According to LDA, NbMo2N3 (space group P63/mmc) (remark: doubtful: it includes the strain energy of another functional's geometry) has a ΔE relative to the P-3m1 configuration of 2.334 meV per atom.
At the GGA-PBE level, AlInO₃ (space group R32) shows a Hill-averaged shear modulus GH of 84.44 GPa, a VRH-averaged elastic modulus E of 220.2 GPa, a C11 of 331.2 GPa, a C12 of 157.4 GPa and a C13 of 108.8 GPa.
At the GGA-PBE level, Ag6SbBi (space group P-6m2) shows a mass density of 9.037 g/cm3, an average nearest-neighbour interatomic distance of 2.830 Å, a lattice parameter a of 4.904 Å, a unit-cell parameter c of 8.628 Å and an average distance from the Ag site to its first coordination shell of 3.103 Å.
According to LDA, SbSe2 (space group C2/c) (remark: doubtful: it relaxed to a cell whose proportions differ from the given one's by over 8%) has a computed band-gap energy of 0.00 eV.
According to rVV10, B₂NP (space group P3m1) has an average volume per atom of 9.0 Å3/atom.
According to PW91, TaSbO5 (space group I4mm) (remark: doubtful: it includes the strain energy of another functional's geometry) has a formation energy from the elements of -1.92 eV per atom.
According to LDA, Pb₂Cs₂Cl₃Br₃ (space group Cm) (remark: without LO-TO splitting) has a highest Γ-point phonon frequency of 225 cm-1.
According to LDA, antifluorite Li2S (space group Fm-3m) (remark: without LO-TO splitting) has a highest Γ-point phonon frequency of 400 cm-1. In the lab, it shows a highest zone-centre phonon of 373 cm⁻¹ (powder, Raman spectroscopy).
At the LDA level, zinc sulfide (space group P3m1) shows an average volume per atom of 18.7 Å3/atom. As measured, ZnS (P63mc) has a volume of 19.81 Å³/atom (diffraction).
According to GGA-PBE, Al₃YN₄ (space group C2/m) (lattice parameters set to YSc₃N₄ values) has a computed direct band gap of 1.791 eV.
According to GGA-PBEsol, Ta3Zn (space group Pmm2) (remark: without LO-TO splitting) has a highest Γ-point phonon frequency of 192 cm-1.
According to LDA, HfZrCN (space group R3m) (-2.25% biaxial strain in the (0001) plane) has a DOS near EF (about ±0.2 eV) of 0.240 states/eV per atom, a Fermi-surface average of vF of 8.388 10⁵ m/s, a strain energy of 21.96 meV per atom and a mean in-plane stress (negative in compression) of -13.51 GPa.
According to MEAM (force field), CsCl-type MnNi (ε_[111] = -1.5%, uniaxial) has a strain energy of 1.953 meV per atom and a uniaxial tensile stress (negative in compression) of -3.615 GPa.
At the GGA-PBE level, NaLiNb2O6 (space group R3) (-1.6% biaxial strain in the (0001) plane) shows an average volume per atom of 12.1 Å3/atom.
At the HSE06@PBE level, HfGeSiN₄ (space group Pm) shows a computed direct band gap of 3.348 eV.
According to PET-MAD-S 1.6 (machine-learned potential), B20 cobalt monosilicide (space group P2₁3) ((111) in-plane biaxial strain of +0.5%) (remark: without LO-TO splitting) has a highest Γ-point phonon frequency of 436 cm-1. When unstrained CoSi (B20 cubic, P213) is measured, the highest zone-centre phonon is 423.4 cm⁻¹ (single crystal, 40 K, inelastic neutron scattering).